When BeMoO<sub>4</sub> (P6<sub>3</sub>) is calculated with DFT-r2SCAN, the formation enthalpy is -2.36 eV/atom.

When MnSiO3 (C2221) is calculated with r²SCAN+U, the average volume per atom is 13.9 A^3/atom. Experiment gives MnSiO3 (P-1) a volume of 11.50 Å³/atom (diffraction).

When PdF4 (R-3) is calculated with DFT-r2SCAN, the average volume per atom is 12.7 A^3/atom. Experimentally, PdF4 (Fdd2) has a volume of 12.57 Å³/atom (diffraction).

When NO<sub>3</sub>Br (Cmc2<sub>1</sub>) is calculated with r²SCAN+D4, the average volume per atom is 16.2 A^3/atom.

When KCr(CO3)2 (R-3) is calculated with r²SCAN+U, the mass density is 2.93 g/cm^3 and the formation energy with respect to competing phases is -76 meV per atom.

We ran G₀W₀@r²SCAN on CsLiZnS2 (I-4m2) and found that its lowest direct r2SCAN+G0W0 bandgap is 4.54 eV and its minimum direct gap minus fundamental gap from G0W0 on top of r2SCAN is 0.00 eV.

We ran mBJ on KCaBi (Pnma) and found that its theoretical offset of the smallest direct gap above E<sub>g</sub> from the modified Becke–Johnson (mBJ) potential is 0.00 eV.

We ran DFT-r2SCAN on Gd<sub>4</sub>Ag<sub>15</sub>In<sub>5</sub> (P3m1) and found that its average volume per atom is 20.5 A^3/atom.